Calculated properties

r2SCAN predicts that MgO (Fm-3m) (at 20 GPa) has a static εr of 7.6. Experimentally, MgO (cubic, Fm-3m) at ambient pressure has a static permittivity of 9.6.
LDA gives cubic BaZrO3 (Pm-3m) (+0.75% biaxial strain in the (001) plane) (remark: without LO-TO splitting) a highest optical phonon frequency at Γ of 529 1/cm. Experiment gives unstrained BaZrO3 (cubic perovskite, Pm-3m) a highest zone-centre phonon of 516 cm⁻¹ (single crystal, infrared reflectivity with Kramers-Kronig analysis).
PBEsol predicts that Zn3VN3 (P6_3/mmc) has a heat of formation of -0.25 eV/atom.
LDA predicts that ordered Hf0.5Zr0.5O2 (I-4m2) has a heat of formation of -3.88 eV/atom.
LDA gives Bi2Cd (I4/mmm) a heat of formation of 0.13 eV/atom.
PBEsol gives germanium difluoride (GeF2) (Pnma) an electron effective mass m* of 0.96 m_0.
PBEsol+U gives SnSiO4 (P-3m1) a calculated direct band gap of 1.692 eV.
PBE gives IrWO5 (Amm2) a DOS within ~0.2 eV of EF of 0.264 states/eV per atom.
WC predicts that LiY2Pt (Fm-3m) has an average volume per atom of 21.1 Å³ per atom.
PBE gives rock salt cadmium telluride an average volume per atom of 28.5 Å³ per atom. When CdTe (F-43m) is measured, the volume is 34.01 Å³/atom (diffraction).
PBEsol gives Nb4VN5 (I4/mmm) (+2% biaxial strain in the (100) plane) a c of 22.22 Å, a density of 7.872 g/cm3, a nearest-neighbor distance averaged over all atoms of 2.139 Å, a d_min(Nb–first shell) of 2.170 Å, a maximum distance from Nb to its first-shell neighbors of 2.330 Å and an ε⊥ (normal to the (100) plane) of -1.806 %.
HSE06 gives ordered Hf0.5Ti0.5O2 (I-4m2) (pressurized to 5 GPa) a calculated direct band gap of 4.144 eV.
LDA+U gives rhombohedral bismuth ferrite (R3c) (pressurized to 15 GPa) an electron effective mass m* of 1.05 m_0.
LDA gives SrGeCl4 (P4/nmm) a calculated direct band gap of 3.024 eV.
revPBE predicts that an ultrathin sheet of HfWS2Se2 has a DOS within ~0.2 eV of EF of 0.572 states/eV per atom.
PBE predicts that copper metasilicate (CuSiO3) (Ibam) (remark: doubtful) has a calculated electronic band gap of 0.54 eV. Experimentally, CuSiO3 (dehydrated dioptase, R-3) has a band gap of 3.52 eV (powder, 300 K, UV-VIS reflectance).